crystal  space group  system  functional  calculated minimum vertical band gap [eV]  lab value
KNaF₂  #166  sheared by +6.75% between the [112̄0] and [0001] axes  vdW-DF-cx  6.140  -
Ba₂CaTi₃O₉  #38  (001) in-plane biaxial strain of +1.5%, no out-of-plane cell relaxation  GGA-PBE  2.799  -
Y₂O₂Se  #164  uniaxially strained by +2% along [0001]  GGA-PBEsol  2.223  -
GeS  -  sheet  HSE06@PBE  1.974  -
Sr₂ZrTiO₆  #87  -  r²SCAN  3.135  -
orthorhombic SiSe₂  -  -1.5% (001) biaxial strain  r2SCAN+D3(BJ)  2.255  -
rock salt RbBr  #225  -  r²SCAN  4.846  band gap 7.4 eV (rocksalt)
rutile-type SiO₂  -  -  GGA-PBE  5.040  optical gap 8.75 eV (single crystal, 290 K, optical absorption threshold)